DFT results

At the r²SCAN level, RhSbSe3 [Pnma] shows a r2SCAN gap without the coupling of 0.63 eV.
According to r²SCAN, NaHgAs [Fddd] has a r2SCAN gap without the coupling of 1.05 eV.
According to r²SCAN, Rh3InSnS2 [R-3m] has a r2SCAN gap without the coupling of 0.29 eV.
At the r²SCAN level, HfTa(PO4)3 [R3c] shows a r2SCAN gap without the coupling of 4.38 eV.
According to r²SCAN, SrBiO2Cl [Cmcm] has a r2SCAN gap without the coupling of 3.87 eV. In the lab, it shows a band gap of 3.5 eV (powder).
According to r²SCAN, aramayoite (Ag3BiSb2S6) has a r2SCAN gap without the coupling of 1.42 eV.
At the r²SCAN level, NaLi2Mg2SbO6 [C2/m] shows a r2SCAN gap without the coupling of 4.46 eV.
According to r²SCAN, C8H6CrO4 [P-1] has a r2SCAN gap without the coupling of 3.13 eV.